formula, space group, case, theory, remark, result, experiment
sodium bismuth sulfide, R-3m, -, DFT-PBEsol, without LO-TO splitting, highest optical phonon frequency at Γ 253 1/cm, -
HfTiSi2, Pmc21, +1.2% uniaxial strain along [100], CHGNet 0.3.0 (machine-learned potential), -, atomic volume 16.2 Å³ per atom, -
Mg3S2Se, P-3m1, -2% equibiaxial strain in (11-20), DFT (LDA), without LO-TO splitting, highest optical phonon frequency at Γ 383 1/cm, -
YSc4InN6, Cm, -, DFT-PBEsol, -, CBM effective mass 0.27 m0, -
silver chromium diselenide, R3m, ferromagnetic (10-10) planes stacked antiferromagnetically, mBJ, -, calculated bandgap energy 1.13 eV, "AgCrSe2 (ordered layered phase, R3m): band gap 0.5 eV (single crystal, optical conductivity from reflectivity)"
Y6InAlN8, C2/m, -, DFT-r2SCAN, doubtful, CBM effective mass 0.34 m0, -
IrPtNi2Si4, Pm, -, SevenNet-0 (machine-learned potential), -, GH 45.55 GPa; E_VRH 126.0 GPa, -
Ag3Sb, Pmm2, -, DFT-PBE, -, atomic volume 20.1 Å³ per atom, volume 18.93 Å³/atom (diffraction)